Calculated properties

Calculations on MgHfZn [P4/nmm] with DFT-PBEsol (remark: without LO-TO splitting) yield a highest phonon wavenumber at q = 0 (without LO–TO splitting) of 258 cm-1.

Calculations on Cu₅Ag [P4/mmm] (+0.75% uniaxial deformation along [110]) with DFT (r2SCAN) (remark: without LO-TO splitting) yield a highest phonon wavenumber at q = 0 (without LO–TO splitting) of 246 cm-1.

With rev-vdW-DF2, we obtain for HgSiSbH [P3m1] a Hill-averaged shear modulus GH of 9.34 GPa, a VRH-averaged elastic modulus E of 23.20 GPa, an elastic stiffness coefficient c11 of 56.00 GPa, an elastic stiffness coefficient c12 of 12.49 GPa and an elastic stiffness coefficient c13 of 6.31 GPa.

Calculations on GaAsS₄ [I-4] with DFT-PBEsol yield a formation energy per atom of -0.26 eV/atom.

Calculations on Au₂PtBa₃Sb₃ [R32] (keeping the Ba₃PtAu₂As₃ lattice) with hybrid DFT (HSE06) (remark: without LO-TO splitting) yield a highest phonon wavenumber at q = 0 (without LO–TO splitting) of 231 cm-1.

With BLYP, we obtain for Cd₃Mg₂S₃Se₂ [R3m] an average volume per atom of 27.3 Å³ per atom.

With AM05, we obtain for Ni₂AuPtSi₂ [P3m1] an electronic density of states near the Fermi level (within about 0.2 eV) of 0.367 states/eV per atom.

With OFR2, we obtain for delta-HfN (+1.2% uniaxial deformation along [111]) an average volume per atom of 11.4 Å³ per atom. In the lab, unstrained HfN (Fm-3m) shows a volume of 11.53 Å³/atom (diffraction).

With DFT (r2SCAN), we obtain for BaPd2Au [R-3m] a resistivity ρ at 300 K of 9.2 micro-ohm cm.

Calculations on LaNa₂KI₆ [R3] ((0001)-plane biaxial strain: +1.5%) with DFT-PBEsol (remark: without LO-TO splitting) yield a highest phonon wavenumber at q = 0 (without LO–TO splitting) of 147 cm-1.

Calculations on CdRb₂O₂ [Ibam] (keeping the Rb₂ZnO₂ lattice) with r2SCANh yield a computed E_gap of 3.12 eV.

With DFT (r2SCAN), we obtain for CsHg2GaSe4 [I222] a formation energy per atom of -0.71 eV/atom.